Calculated properties

Calculations on tetragonal RbEuBr3 in I4/mcm with r2SCAN+U yield a Curie-Weiss temperature θ_CW of -5.2 K.

With r²SCAN, we obtain for Y2MnCuC in P4/mmm a Curie-Weiss temperature θ_CW of 461 K.

Calculations on tetragonal NiOBr in P4/nmm with r²SCAN yield a Curie-Weiss temperature θ_CW of -20 K.

With r²SCAN, we obtain for cubic Mg4Co7As6 in Im-3m a Curie-Weiss temperature θ_CW of -109 K.

Calculations on TiVMn in Imma with r²SCAN yield a Curie-Weiss temperature θ_CW of -391 K and an energy span of the magnon dispersion of 1070 meV.

Calculations on Zr4CoZn in P4/mcc with r²SCAN yield a Curie-Weiss temperature θ_CW of 30 K.

With r2SCAN+U, we obtain for hexagonal Eu5Bi3 in P6_3/mcm a Curie-Weiss temperature θ_CW of 98 K.

With r²SCAN, we obtain for tetragonal TiNi4Pt3 in I4/mmm a Curie-Weiss temperature θ_CW of -23 K.

Calculations on ZnMn2O4 in I41/amd with r²SCAN yield a Curie-Weiss temperature θ_CW of -257 K. Measurements on ZnMn2O4 (I41/amd) find a Curie-Weiss temperature of -450 K.

With r2SCAN+U, we obtain for orthorhombic La2EuH8 in Immm a Curie-Weiss temperature θ_CW of 6.5 K.

Calculations on tetragonal Zr2TiPdN in P4/mmm with r²SCAN yield a Curie-Weiss temperature θ_CW of 68 K.

Calculations on hexagonal Y2Fe3Al14 in P6_3/mmc with r²SCAN yield a Curie-Weiss temperature θ_CW of 13 K.

With r²SCAN, we obtain for orthorhombic CaLaCr2O6 in Pmn2_1 a Curie-Weiss temperature θ_CW of -117 K.

With r2SCAN+U, we obtain for Eu4Mg3H14 in P-62m a Curie-Weiss temperature θ_CW of 6.5 K.

Calculations on tetragonal V2Co2Au in P4/mbm with r²SCAN yield a Curie-Weiss temperature θ_CW of -5.3 K and a maximum spin-wave velocity of 55 km/s.

With r²SCAN, we obtain for triclinic vanadium sesquioxide in P1 a Curie-Weiss temperature θ_CW of 3.0 K. When V2O3 (phase not stated) is measured, the Curie-Weiss temperature is -600 K (metallic phase above 168 K, magnetic susceptibility).

Calculations on trigonal EuZn2P2 in P-3m1 with r2SCAN+U yield a Curie-Weiss temperature θ_CW of 31 K. As measured, it has a Curie-Weiss temperature of 28.1 K (in the basal plane, from the magnetic susceptibility, on a single crystal).

With r²SCAN, we obtain for tetragonal Co3MnN4 in I-42m a Curie-Weiss temperature θ_CW of -1190 K.

Calculations on trigonal ZrTi6Mo2 in P-3m1 with r²SCAN yield a Curie-Weiss temperature θ_CW of 140 K.

With r2SCAN+U, we obtain for cubic EuMgNiH4 in P2_13 a Curie-Weiss temperature θ_CW of -0.91 K.

Calculations on tetragonal Y2MnAgC in P4/mmm with r²SCAN yield a Curie-Weiss temperature θ_CW of 375 K.

Calculations on Y3FeGa3Sn2 in P-62m with r²SCAN yield a Curie-Weiss temperature θ_CW of -751 K.

Calculations on orthorhombic EuPtCd in Pnma with r2SCAN+U yield a Curie-Weiss temperature θ_CW of 22 K.

With r²SCAN, we obtain for MnFe in Pmma a Curie-Weiss temperature θ_CW of 512 K.